{"compound": "O6Ti2Zr", "space_group": "C2, No. 5", "lab value": "O6Ti2Zr (srilankite, Pbcn): density 4.77 g/cm³", "method": "GGA-PBEsol", "theoretical density [g cm⁻³]": 2.476, "nearest-neighbor distance averaged over all atoms [Å]": 1.824, "cell parameter a [Å]": 10.34, "b [Å]": 5.730, "c [Å]": 6.407, "β (conventional cell) [degrees]": 90.96}
{"compound": "ordered In0.8Ga0.2As0.4Sb0.6", "space_group": "Cm, No. 8", "method": "r2SCAN+rVV10", "computed energy gap [eV]": 0.0}
{"compound": "Pb3SSe2", "space_group": "C2/m, No. 12", "system": "+1.2% equibiaxial strain in (001)", "method": "GGA-PBEsol", "remark": "doubtful: it relaxed to a cell whose proportions differ from the given one's by over 8%", "energy difference ΔE with respect to the unstrained lattice [meV/atom]": 1.978, "average in-plane stress (σxx + σyy)/2 (tensile > 0) [GPa]": 0.918}
{"compound": "h-boron nitride", "space_group": "P63/mmc, No. 194", "system": "+3% strain along [0001], no Poisson relaxation", "lab value": "BN (hexagonal (h-BN), P63/mmc): smallest direct gap 6.45 eV (film, doped, 300 K, photocurrent excitation spectroscopy)", "method": "rev-vdW-DF2", "computed minimum direct band gap [eV]": 3.662}
{"compound": "ReSTe", "space_group": "P-6m2, No. 187", "method": "LDA", "remark": "doubtful: it includes the strain energy of another functional's geometry", "enthalpy of formation [eV atom⁻¹]": -0.1}
{"compound": "lutetium niobate (LuNbO4)", "space_group": "P21, No. 4", "method": "GGA-PBE", "remark": "doubtful: it includes the strain energy of another functional's geometry", "enthalpy of formation [eV atom⁻¹]": -3.0}
{"compound": "LaNO2Zr", "space_group": "Pmma, No. 51", "method": "rSCAN", "remark": "doubtful: it includes the strain energy of another functional's geometry", "enthalpy of formation [eV atom⁻¹]": -3.0}
{"compound": "niccolite (nickel arsenide)", "system": "10 GPa", "method": "GGA-PBE", "wavenumber of the lowest-lying optical phonon at the Brillouin zone centre (negative if imaginary) [cm^-1]": 129.1}
{"compound": "galena (PbS)", "space_group": "Fm-3m", "system": "-1.2% uniaxial strain along [001]", "lab value": "unstrained PbS (Fm-3m): highest zone-centre phonon 65 cm⁻¹ (at 300 K)", "method": "GGA-PBEsol", "remark": "without LO-TO splitting", "highest Γ-point phonon frequency [cm^-1]": 99}
{"compound": "ordered W0.75Mo0.25S1.5Te0.5", "space_group": "Pm, No. 6", "system": "(001) in-plane biaxial strain of +1.5%, no out-of-plane cell relaxation", "method": "r2SCAN+D3(BJ)", "hole effective mass mh* harmonically averaged over directions [m₀]": 0.791, "energy difference ΔE with respect to the unstrained lattice [meV/atom]": 6.608, "average in-plane stress (σxx + σyy)/2 (tensile > 0) [GPa]": 3.559}
{"compound": "Mn2NiSe4", "space_group": "Fd-3m, No. 227", "method": "GGA-PBE", "remark": "doubtful", "enthalpy of formation [eV atom⁻¹]": -0.4}
{"compound": "MgZn3O4", "space_group": "Cm", "system": "Cm order", "method": "PET-OMat-S (machine-learned potential)", "V/N [Å^3/atom]": 12}
{"compound": "Cs2O3Pb", "space_group": "Cmc21, No. 36", "system": "4 GPa", "method": "PET-MAD-S 1.6 (machine-learned potential)", "remark": "doubtful", "V/N [Å^3/atom]": 21}
{"compound": "Al3InP4", "space_group": "Amm2", "system": "+2.25% uniaxial strain along [100], other dimensions held", "method": "HSE06@PBE", "computed minimum direct band gap [eV]": 2.280}
{"compound": "C2SiTa", "space_group": "P3m1, No. 156", "system": "6 GPa", "method": "GGA-PBEsol", "V/N [Å^3/atom]": 12}
{"compound": "orthorhombic tungsten phosphide", "method": "GGA-PBE", "enthalpy of formation [eV atom⁻¹]": -0.4}
{"compound": "tin(IV) sulfide (SnS2)", "system": "isolated sheet", "method": "HSEsol", "computed minimum direct band gap [eV]": 2.916}
{"compound": "WFe", "space_group": "Cmmm", "system": "-2% uniaxial strain along [001]", "method": "GGA-PBEsol", "average DOS within approximately ±0.4 eV of the Fermi level [states/eV per atom]": 0.886, "largest single-site spin moment (m_max) [μ_B]": 1.808, "energy difference ΔE with respect to the unstrained lattice [meV/atom]": 4.269, "uniaxial stress (tension positive) [GPa]": -4.910}
{"compound": "InPbTe", "space_group": "R-3m, No. 166", "method": "rev-vdW-DF2", "cell parameter a [Å]": 4.540, "c [Å]": 38.64, "theoretical density [g cm⁻³]": 6.494, "nearest-neighbor distance averaged over all atoms [Å]": 2.925, "shortest bond length from Te to its first coordination sphere [Å]": 2.926, "maximum distance from Te to its first-shell neighbors [Å]": 2.926}
{"compound": "β-Li3PO4", "space_group": "Pmn21", "method": "r²SCAN", "hole effective mass mh* harmonically averaged over directions [m₀]": 3.326}
{"compound": "Fe2Co2Pd3Ni", "space_group": "P2/m", "system": "+1.6% biaxial strain in the (001) plane, other dimensions held", "method": "WC", "average DOS within approximately ±0.2 eV of the Fermi level [states/eV per atom]": 0.946, "spin polarisation near the Fermi level [%]": -69.16, "largest single-site spin moment (m_max) [μ_B]": 3.008}
{"compound": "Pb5SiSn6", "space_group": "P1, No. 1", "method": "PW91", "average DOS within approximately ±0.4 eV of the Fermi level [states/eV per atom]": 0.233}
{"compound": "CdPb3Sn2Te6", "space_group": "Amm2, No. 38", "system": "-2% equibiaxial strain in (100)", "method": "GGA-PBE", "energy difference ΔE with respect to the unstrained lattice [meV/atom]": 10.69, "average in-plane stress (σxx + σyy)/2 (tensile > 0) [GPa]": -2.504}
{"compound": "Ni4O5", "space_group": "Cmcm, No. 63", "method": "MACE-MPA-0 (machine-learned potential)", "bulk modulus K [GPa]": 197}
{"compound": "LAO (LaAlO3)", "space_group": "I4/mcm, No. 140", "system": "+3% strain along [001], no Poisson relaxation", "method": "PET-MAD-S 1.6 (machine-learned potential)", "remark": "without LO-TO splitting", "highest Γ-point phonon frequency [cm^-1]": 737}
{"compound": "SnGeSi2O8", "space_group": "Pm", "system": "+0.8% uniaxial strain along [001]", "method": "r²SCAN", "V/N [Å^3/atom]": 9}
{"compound": "ordered Sr0.5Ca0.5HfO3", "space_group": "P4/mmm, No. 123", "method": "r²SCAN", "remark": "doubtful: it includes the strain energy of another functional's geometry", "enthalpy of formation [eV atom⁻¹]": -3.6}
{"compound": "Bi8Se9", "space_group": "R-3m, No. 166", "lab value": "formation enthalpy -500 kJ/mol (powder, 298 K, EMF of concentration cells)", "method": "r2SCAN+D3(BJ)", "enthalpy of formation [eV atom⁻¹]": -0.4}
{"compound": "ordered Cd0.5Hg0.5S", "space_group": "P3m1, No. 156", "system": "uniaxial [0001] strain of -2%", "method": "Stillinger-Weber (force field)", "remark": "without LO-TO splitting", "highest Γ-point phonon frequency [cm^-1]": 372}
{"compound": "CuInO", "space_group": "P2/c, No. 13", "method": "MACE-MPA-0 (machine-learned potential)", "remark": "doubtful: it relaxed to a cell whose proportions differ from the given one's by over 8%", "wavenumber of the lowest-lying optical phonon at the Brillouin zone centre (negative if imaginary) [cm^-1]": 20.30}
{"compound": "ordered GaTe0.5Se0.5", "space_group": "P3m1, No. 156", "system": "ordered P3m1 structure with 33% unlike-atom pairs", "lab value": "GaTe0.5Se0.5 (alloy, monoclinic, C2/m): band gap 1.8 eV (nanostructure, photoluminescence)", "method": "HSE06@PBE", "computed energy gap [eV]": 0.5}
{"compound": "TaNbP2", "space_group": "Imm2", "method": "GGA-PBEsol", "ΔE vs. C2 order [meV/atom]": -0.360}